Computed values

* ThS (Fm-3m): PET-OMATPES (a learned potential that was trained on r2SCAN), at its own relaxed structure and not DFT's mean atomic volume 23.4 A^3/atom [measured: volume = 22.80 Å³/atom (diffraction)]
* orthorhombic PdGe: PET-OMat (a learned potential that was trained on PBE), at its own relaxed structure and not DFT's mean atomic volume 16.6 A^3/atom [measured: volume = 15.75 Å³/atom (diffraction)]
* SnAu2K2S4 (P-1): B3LYP mean atomic volume 35.8 A^3/atom [measured: volume = 26.85 Å³/atom (diffraction)]
* HgCl2 (Pnma): PBE+D3 mean atomic volume 27.7 A^3/atom [measured: volume = 27.37 Å³/atom (diffraction)]
* A15 AlNb3: r2SCAN mean atomic volume 17.4 A^3/atom
* Zr2InC MAX phase (P63/mmc): LAK mean atomic volume 19.1 A^3/atom
* reedmergnerite (NaSi3BO8): HSEsol mean atomic volume 11.2 A^3/atom [measured: volume = 11.30 Å³/atom (diffraction)]
* tenorite (CuO): r2SCANh (remark: it relaxed far from the starting structure) mean atomic volume 10.7 A^3/atom [measured: volume = 10.13 Å³/atom (diffraction)]
* Fe2SrAs2 (I4/mmm): vdW-DF3-opt2 mean atomic volume 18.2 A^3/atom [measured: volume = 19.04 Å³/atom (diffraction)]
* wurtzite CdS: BEEF-vdW mean atomic volume 26.6 A^3/atom [measured: volume = 25.12 Å³/atom (diffraction)]
* Co3Lu (R-3m): vdW-DF3-opt2 mean atomic volume 13.7 A^3/atom
* InN: r2SCAN+D3 mean atomic volume 15.4 A^3/atom [measured: volume = 15.39 Å³/atom (diffraction)]
* D8₈ Mn5Si3: OFR2 mean atomic volume 12.0 A^3/atom [measured: volume = 12.44 Å³/atom (diffraction)]
* alpha-CsCl: vdW-DF3-opt2 mean atomic volume 33.8 A^3/atom [measured: volume = 34.84 Å³/atom (diffraction)]
* CrB-type NiPr: revPBE+D3 mean atomic volume 21.4 A^3/atom [measured: volume = 22.06 Å³/atom (diffraction)]
* Cu2CoSnS4 (I-42m): PBE mean atomic volume 19.6 A^3/atom [measured: volume = 19.63 Å³/atom (diffraction)]
* Heusler alloy TiRu2Ge: revPBE+D3 mean atomic volume 13.4 A^3/atom
* Ru2CeSi2 (I4/mmm): B3LYP mean atomic volume 18.1 A^3/atom [measured: volume = 17.15 Å³/atom (diffraction)]
* Li3N (P6/mmm): PBE mean atomic volume 11.1 A^3/atom [measured: volume = 11.36 Å³/atom (diffraction)]
* Al5Er3O12 (Ia-3d): rVV10 mean atomic volume 11.0 A^3/atom [measured: volume = 10.78 Å³/atom (293 K, diffraction)]
* GdPt (Pnma): revPBE mean atomic volume 23.4 A^3/atom [measured: volume = 22.25 Å³/atom (diffraction)]
* Nb2Cs3AsSe11 (Cc): BLYP mean atomic volume 39.0 A^3/atom [measured: volume = 31.08 Å³/atom (diffraction)]
* ZrTe3O8 (Ia-3): revPBE+D3 mean atomic volume 14.7 A^3/atom [measured: volume = 15.06 Å³/atom (293 K, diffraction)]
* Ni2P (P-62m): PBEsol mean atomic volume 10.8 A^3/atom [measured: volume = 11.17 Å³/atom (diffraction)]